DFT results

[PBE] FeNiO2 (space group P3m1), -3.6% biaxial strain in the (0001) plane (remark: doubtful): density of states within about 0.4 eV of the Fermi level = 1.124 states/eV per atom, spin polarisation near the Fermi level = -39.45 %, largest spin moment on one atom = 3.439 μB, energy relative to the unstrained cell = 34.37 meV/atom
[PBEsol] copper(I) gallium oxide (space group Cmc2_1) (remark: doubtful): density of states within about 0.2 eV of the Fermi level = 0.106 states/eV per atom
[PBEsol] HfTiS4 (space group Pc): formation energy = -1.4 eV/atom
[PBE] scandium orthotantalate (space group Cmmm): formation energy = -3.2 eV/atom
[LDA] ordered In0.75Ga0.25Te (space group I422), (110) biaxial strain, ε∥ = +3%, ε⊥ = 0: energy relative to the unstrained cell = 12.48 meV/atom, mean in-plane stress, positive in tension = 2.077 GPa
[PBEsol] Fe3 Ni5 Pt4 (space group Amm2), biaxial ε∥ = +3%, (010) plane: net magnetic moment = 1.2 μB/atom
[PET-OMat-S (machine-learned potential)] 3R-lithium titanium disulfide (space group R-3m): formation energy = -1.4 eV/atom
[PBE] C1 Hf1 N1 Nb1 (space group R3m), -3% [1-100] uniaxial strain: calculated band gap = 0.0 eV
[LDA (VWN)] Co2 Hf1 Si2 (space group I4/mmm), biaxial ε∥ = -1.2%, (001) plane: density of states within about 0.2 eV of the Fermi level = 0.455 states/eV per atom
[r2SCAN] B3 silver(I) bromide: bulk modulus = 32 GPa; vs experimental value: AgBr (Fm-3m): bulk modulus 40.6 GPa
[PBEsol] tetragonal strontium dicarbide (space group I4/mmm), +3% strain along the [110] axis, no transverse cell relaxation: lowest optical phonon at the zone centre (negative if imaginary) = 160.8 cm⁻¹
[PBE+U] Ca3 F1 O4 V1 (space group I4/mcm): formation energy = -3.1 eV/atom
[PBE] B2 Ge1 O6 Pb1 (space group R-3), biaxial ε∥ = -3%, (0001) plane: calculated band gap = 3.7 eV
[r2SCAN] Cr2 Li3 Ni1 O6 (space group C2/m): net magnetic moment = 0.6 μB/atom
[BKS (force field)] α-cristobalite silicon dioxide (space group P4_12_12): energy relative to the P1 structure = -163.6 meV/atom
[GW (G0W0@LDA)] ordered Hf0.5Zr0.5O2 (space group P-4m2), (001) biaxial strain, ε∥ = +1.5%, ε⊥ = 0: calculated smallest direct gap = 5.940 eV
[MACE-MPA-0 (machine-learned potential)] Li2 Mn1 S4 Sn1 (space group I-42m) (remark: without LO-TO splitting): highest zone-center phonon frequency = 372 cm-1
[PBE] tantalum metal (space group Im-3m): volume = 18 Å³/atom; vs experimental value: volume 18.06 Å³/atom (diffraction)
[Tersoff (force field)] germanium (space group I4/mmm): volume = 24 Å³/atom; vs experimental value: Ge (Fd-3m): volume 22.63 Å³/atom (diffraction)
[r2SCAN+D3(BJ)] ordered ZnIn0.5Al1.5O4 (space group R-3m), P = 8 GPa: hole mass (harmonic mean over directions) = 1.748 m_e
[PBE] ordered AlTa0.5Nb0.5N2O (space group P1): longest distance from N to its first shell of neighbours = 1.970 Å
[PET-OMat-S (machine-learned potential)] Co2 Ni1 Se4 (space group Fd-3m): volume = 17 Å³/atom
[PBE] ordered PtSi0.25Ge0.75 (space group Pm): density = 12.90 g/cm³, mean distance to the nearest neighbour = 2.488 Å, lattice constant a = 5.799 Å, lattice constant b = 3.704 Å, lattice constant c = 6.150 Å, β of the conventional cell = 90.16 °
[PET-OMat-S (machine-learned potential)] Ta2CrC2 (space group R-3m): lowest optical phonon at the zone centre (negative if imaginary) = 94.11 cm⁻¹